Calculated properties

CoHfGe2 (P4/nmm, #129) by DFT (LDA) → electronic density of states near the Fermi level (within about 0.2 eV) 0.533 states/eV per atom
GaZnBaSi2 (I-4m2, #119) by r²SCAN+SOC → formation energy from the elements -0.32 eV atom⁻¹
Zn5S2Se2Te (R3m, #160), (10-10) biaxial strain, ε = -1.5% by r²SCAN+D3(BJ) → strain energy per atom 3.896 meV/atom, direction-averaged in-plane stress σ_ip (positive for tension) -1.896 GPa
Pt2Sn2S6TeSe (Cm, #8) by r²SCAN+D3(BJ) → atomic volume 22.5 Å³/atom
Cd4MgS2Se3 (R3m, #160), under uniaxial strain of -4.5% in the [0001] direction, other dimensions fixed by DFT-r2SCAN → theoretical minimum direct energy gap 1.508 eV
PbPo (F-43m) by r²SCAN+rVV10+SOC → formation energy from the elements 0.02 eV atom⁻¹
Cs2WOCl5 (I4mm) by DFT-PBEsol (remark: without LO-TO splitting) → ω_max(Γ) 949 cm⁻¹
scheelite-type BaMoO4 (I41/a) by DFT-PBEsol (remark: without LO-TO splitting) → ω_max(Γ) 892 cm⁻¹; vs experiment: highest zone-centre phonon = 892 cm⁻¹ (spontaneous Raman)
Cu2CdBaO4 (Cmmm, #65) by HISS → theoretical band gap 0.00 eV
CdGeAsSb (Cc, #9) by SevenNet-0 (machine-learned potential) → lowest ω_opt(Γ) (< 0 if imaginary) 27.06 cm⁻¹
half-Heusler NiZrGe (F-43m, #216), (001) biaxial strain, ε = +3% by DFT (LDA) → theoretical band gap 0.49 eV
NiW3Ta2 (R-3m, #166) by DFT-PBEsol → compression modulus 263 GPa